Simulation summary

At the vdW-DF level, a Se_Zn^{×} center in pyrite-type zinc diselenide (24-atom cell) shows a calculated widest band gap in the vicinity of the Fermi level of 0.380 eV and a calculated E_LUMO − E_HOMO of 0.000 eV. According to mBJ, Te substituting for As (next to 2 Al and 2 In) in In2AlAs2Sb (Imm2) (10% Te) has a calculated widest band gap in the vicinity of the Fermi level of 0.593 eV and a calculated E_LUMO − E_HOMO of 0.000 eV. According to hybrid DFT (HSE06), monoclinic sodium manganese dioxide (P2/c) has a calculated widest band gap in the vicinity of the Fermi level of 3.598 eV, a calculated E_LUMO − E_HOMO of 3.598 eV and a highest spin moment of any atom of 3.302 Bohr magnetons. As measured, NaMnO2 (C2/m) has an ordered moment of 2.92 μB (for Mn). According to DFT (LDA), a Cl_Se center in trigonal ZrHf2S5Se (P3m1) (1 in 4) has a calculated widest band gap in the vicinity of the Fermi level of 0.689 eV and a calculated E_LUMO − E_HOMO of 0.000 eV.